2H-WSe2, uniaxial strain ε = -2% along [0001] by r²SCAN+D3(BJ) => mean atomic volume 20 Å³ per atom [measured: unstrained WSe2 (P63/mmc): volume 20.15 Å³/atom (diffraction)]
Sn2Mo6O [Fm-3m] by DFT (r2SCAN) => mean atomic volume 16 Å³ per atom